Computed values

According to MACE-MPA-0+D3(BJ) (machine-learned potential), a two-dimensional structure of platinum(IV) oxide (PtO<sub>2</sub>) (+1.6% biaxial strain in its plane) (remark: without LO-TO splitting) has a maximum zone-center phonon frequency (no LO-TO splitting) of 498 cm⁻¹. At the MACE-MPA-0 (machine-learned potential) level, molybdenum mononitride (MoN) [P6<sub>3</sub>/mmc] (+1% biaxial strain in the (0001) plane) shows an atomic volume of 10.1 Å^3/atom. In the lab, unstrained MoN (P63mc) shows a volume of 10.01 Å³/atom (diffraction). According to PET-OMAD-S (machine-learned potential), Hf3ZrTi2N6 [Pm] has a min. optical phonon freq. at Γ (imag. as negative) of 118.9 cm⁻¹. At the DFT (PBE) level, NbHfSi<sub>2</sub>O<sub>8</sub> [P2] (-1.2% uniaxial strain along [100]) shows a distance from Hf to its farthest first-shell neighbor of 2.094 Å and a mean lateral strain ε<sub>lat</sub> of 0.307 %. According to DFT (PBE), a sheet of SnGeO2 (-1.2% uniaxial strain along a shortest lattice vector) has an E<sub>strain</sub> of 0.614 meV per atom and a σ<sub>2D</sub> (uniaxial, tensile positive) of -0.359 N/m. At the PBE+D3(BJ) level, rock-salt KCl [Fm-3m] (-1.2% biaxial strain in the (001) plane) shows an E<sub>strain</sub> of 1.509 meV per atom and a ⟨σ<sub>∥</sub>⟩ (tension positive) of -0.672 GPa. According to DFT (PBE), MoTaTi<sub>2</sub>Si<sub>4</sub> [Pmm2] (-1.5% biaxial strain in the (001) plane) has a DOS near E<sub>F</sub> (about ±0.2 eV) of 0.464 states/eV per atom. According to DFT (PBEsol), LaPd2Si3 [P6/mmm] (on the lattice of LaPd2Ga3) has a min. optical phonon freq. at Γ (imag. as negative) of 42.25 cm⁻¹. According to PET-OMat-S (machine-learned potential), Ga<sub>2</sub>In<sub>3</sub>P<sub>5</sub> [R3m] has a C44 of 31.77 GPa. According to PET-MAD-S 1.6 (machine-learned potential), Bi2 Na1 Sb2 Sc1 [Amm2, #38] has an atomic volume of 28.0 Å^3/atom. At the DFT (PBE) level, cubic titanium(IV) sulfide [Fd-3m] (+2.25% biaxial strain in the (001) plane) (remark: without LO-TO splitting) shows a maximum zone-center phonon frequency (no LO-TO splitting) of 361 cm⁻¹. According to DFT (r2SCAN), cubic cadmium(II) selenide [F-43m] (on the lattice of HgSe) has a Voigt-Reuss-Hill Poisson ratio ν<sub>VRH</sub> of 0.345, a polycrystalline longitudinal elastic wave velocity v<sub>l</sub> of 3.544 km/s, a transverse sound velocity v<sub>t</sub> of the polycrystalline aggregate of 1.723 km/s and a Θ<sub>D</sub> (elastic) of 186.1 K. In experiments on unstrained CdSe (P63mc), the Poisson's ratio is 0.37, the longitudinal speed of sound is 3.63 km/s, the transverse speed of sound is 1.54 km/s (300 K) and the Debye temperature is 181 K. At the DFT (r2SCAN) level, thorium oxide (ThO<sub>2</sub>) [Pnma] (remark: without LO-TO splitting) shows a maximum zone-center phonon frequency (no LO-TO splitting) of 602 cm⁻¹. When ThO2 (Fm-3m) is measured, the highest zone-centre phonon is 465.7 cm⁻¹ (Raman). According to PET-OMAD-S (machine-learned potential), galena (lead sulphide) has a polycrystalline longitudinal elastic wave velocity v<sub>l</sub> of 3.349 km/s, a transverse sound velocity v<sub>t</sub> of the polycrystalline aggregate of 1.805 km/s and a Θ<sub>D</sub> (elastic) of 203.2 K. In the lab, PbS (Fm-3m) shows a longitudinal speed of sound of 3460 m/s (NaCl type), a transverse speed of sound of 1910 m/s (NaCl type) and a Debye temperature of 227 K (cubic, single crystal). At the HSEsol level, TiGeO<sub>4</sub> [P-42<sub>1</sub>m] shows a calculated direct gap E<sub>g</sub>,dir of 3.126 eV. At the PET-OMAD-S (machine-learned potential) level, SnPbSTe [Pmmn] shows an atomic volume of 28.3 Å^3/atom. According to PET-OMat-S (machine-learned potential), Al<sub>3</sub>GaN<sub>4</sub> [Pm] (Pm order with 42% unlike pairs) has an atomic volume of 10.9 Å^3/atom. At the HSE06@PBE level, HgCd<sub>2</sub>Mg<sub>2</sub>Se<sub>5</sub> [P3m1] shows a calculated band gap E<sub>g</sub> of 0.99 eV. According to hybrid DFT (HSE06), InSc<sub>2</sub>YN<sub>4</sub> [R-3m] (-3.6% uniaxial strain along [0001], other dimensions held) has a calculated direct gap E<sub>g</sub>,dir of 2.722 eV. According to MACE-MPA-0 (machine-learned potential), Al<sub>5</sub>Ga<sub>3</sub>N<sub>8</sub> [Cm] has an atomic volume of 11.1 Å^3/atom. According to DFT (PBE), Ti<sub>2</sub>ZrN<sub>3</sub> [Immm] has a DOS near E<sub>F</sub> (about ±0.2 eV) of 0.427 states/eV per atom. According to DFT (PBE), Ag<sub>3</sub>Pd [I4/mmm] (+3% uniaxial strain along [001]) (remark: without LO-TO splitting) has a maximum zone-center phonon frequency (no LO-TO splitting) of 167 cm⁻¹. According to DFT-LDA, CdCl2 [P-4m2] has a calculated direct gap E<sub>g</sub>,dir of 2.657 eV. Measurements on CdCl2 (R-3m) find a band gap of 6.4 eV (single crystal, near-normal-incidence reflectance). At the revTPSS level, SnGeO<sub>4</sub> [I4<sub>1</sub>/a] (remark: doubtful) shows a directionally averaged hole effective mass (harmonic mean) of 5.991 m₀. At the PBE+D3(BJ) level, Sn<sub>4</sub>S<sub>3</sub>Se<sub>2</sub>Te<sub>3</sub> [Pm] (-2.4% uniaxial strain along [010]) shows a distance from Te to its farthest first-shell neighbor of 2.947 Å and a mean lateral strain ε<sub>lat</sub> of 0.823 %. At the DFT (r2SCAN) level, In4S5Se [C2] (+1% uniaxial strain along [100]) shows an E<sub>strain</sub> of 0.540 meV per atom and a stress along the uniaxial loading direction (positive for tension) of 0.747 GPa. At the GW (G0W0@PBE) level, Mo2S3Se [P3m1] (-1% uniaxial strain along [1-100]) (remark: doubtful) shows a calculated band gap E<sub>g</sub> of 1.13 eV. In experiments on Mo2S3Se (alloy, P63/mmc), the optical gap is 1.79 eV (1 layer, photoluminescence). According to PBE+D3, sodium zinc orthosilicate (Na<sub>2</sub>ZnSiO<sub>4</sub>) [C222<sub>1</sub>] has a calculated direct gap E<sub>g</sub>,dir of 3.417 eV. At the LDA+SOC level, 1T-platinum(IV) selenide (-1.5% biaxial strain in the (0001) plane) shows a DOS near E<sub>F</sub> (about ±0.2 eV) of 0.259 states/eV per atom. According to DFT (r2SCAN), Sn<sub>3</sub>Co<sub>3</sub>Si [Cm] (-1% biaxial strain in the (001) plane) has a DOS near E<sub>F</sub> (about ±0.2 eV) of 0.518 states/eV per atom, an E<sub>strain</sub> of 1.769 meV per atom and a ⟨σ<sub>∥</sub>⟩ (tension positive) of -1.755 GPa. At the rev-vdW-DF2 level, Cr2PI [P3m1] shows a DOS near E<sub>F</sub> (about ±0.2 eV) of 0.746 states/eV per atom and a mean Fermi velocity ⟨v<sub>F</sub>⟩ of 1.376 10⁵ m/s. At the hybrid DFT (HSE06) level, In<sub>2</sub>NBr [P-6m2] shows a calculated band gap E<sub>g</sub> of 0.00 eV.